First-principles data

Compound, Symmetry, Functional, Remark, Result, experiment
monoclinic bismuth tin niobium sulfide BiSnNb2S4, No. 14, r²SCAN+rVV10, the magnetic order is undecided, largest atomic moment 0.17 μB; magnetisation 0.02 T; size of the spin polarisation at Fermi level 26 %; lead of parallel spins over the best other order 1 meV per magnetic atom, -
orthorhombic cerium copper thorium oxide Ce5Cu2Th2O16, No. 70, r²SCAN+U, the magnetic order is undecided, largest atomic moment 0.61 μB; magnetisation 0.00 T; lead of parallel spins over the best other order 0.0 meV per magnetic atom, -
tetragonal ruthenium tantalum oxide Ru3Ta4O14, No. 136, r2SCAN, the magnetic order is undecided, largest atomic moment 0.43 μB; magnetisation 0.10 T; size of the spin polarisation at Fermi level 100 %; lead of parallel spins over the best other order 3.2 meV per magnetic atom, -
Gd7Ti5O20, P1, r2SCAN, the magnetic order is undecided, largest atomic moment 6.87 μB; magnetisation 0.16 T; lead of parallel spins over the best other order -3 meV per magnetic atom, -
cubic titanium ruthenium silicide Ti2RuSi, No. 225, r2SCAN, -, largest atomic moment 0.68 μB; magnetisation 0.00 T; size of the spin polarisation at Fermi level 0.00 %; lead of parallel spins over the best other order -18 meV per magnetic atom, -
triclinic Li15CuNi4(PO4)8, No. 1, r²SCAN+U, the magnetic order is undecided, largest atomic moment 1.69 μB; magnetisation 0.14 T; lead of parallel spins over the best other order 0.0 meV per magnetic atom, -
rhombohedral Ba4Sr5Mn8TiO27, No. 160, r2SCAN, -, largest atomic moment 2.44 μB; magnetisation 0.00 T; lead of parallel spins over the best other order -123 meV per magnetic atom, -
orthorhombic barium ruthenium oxide BaRuO3, No. 33, r²SCAN+U, -, largest atomic moment 1.06 μB; magnetisation 0.00 T, "BaRuO3 (3C cubic perovskite, Pm-3m): saturation moment per atom = 0.16 μB"
Fe6SnGe, P-6m2, r2SCAN, -, largest atomic moment 2.75 μB; magnetisation 1.73 T; size of the spin polarisation at Fermi level 30 %; lead of parallel spins over the best other order 59 meV per magnetic atom, -
monoclinic nickel platinum oxide NiPtO3, No. 14, r²SCAN+U, the magnetic order is undecided, largest atomic moment 1.66 μB; magnetisation 0.00 T; lead of parallel spins over the best other order 0.0 meV per magnetic atom, -
orthorhombic manganese cobalt nickel antimonide Mn2Co2NiSb2, No. 31, r2SCAN, -, largest atomic moment 3.83 μB; magnetisation 1.12 T; size of the spin polarisation at Fermi level 93 %; lead of parallel spins over the best other order 23 meV per magnetic atom, -
rhombohedral nickel zirconium nitride NiZrN2, No. 166, r2SCAN, -, largest atomic moment 1.48 μB; magnetisation 0.00 T; lead of parallel spins over the best other order -32 meV per magnetic atom, -
trigonal scandium zirconium carbide ScZr3C2, No. 164, r2SCAN, the magnetic order is undecided, largest atomic moment 0.55 μB; magnetisation 0.08 T; size of the spin polarisation at Fermi level 21 %, -
hexagonal NbFeSn intermetallic, No. 189, r2SCAN, the magnetic order is undecided, largest atomic moment 2.51 μB; magnetisation 0.10 T; size of the spin polarisation at Fermi level 34 %; lead of parallel spins over the best other order -111 meV per magnetic atom, -
rhombohedral lanthanum silver copper oxide La15AgCu16O48, No. 155, r²SCAN+U, -, largest atomic moment 0.77 μB; magnetisation 0.01 T; size of the spin polarisation at Fermi level 43 %; lead of parallel spins over the best other order -128 meV per magnetic atom, -
tetragonal iron arsenide Fe5As4, No. 87, OFR2, -, largest atomic moment 2.73 μB; magnetisation 0.00 T; size of the spin polarisation at Fermi level 0.00 %; lead of parallel spins over the best other order -6 meV per magnetic atom, -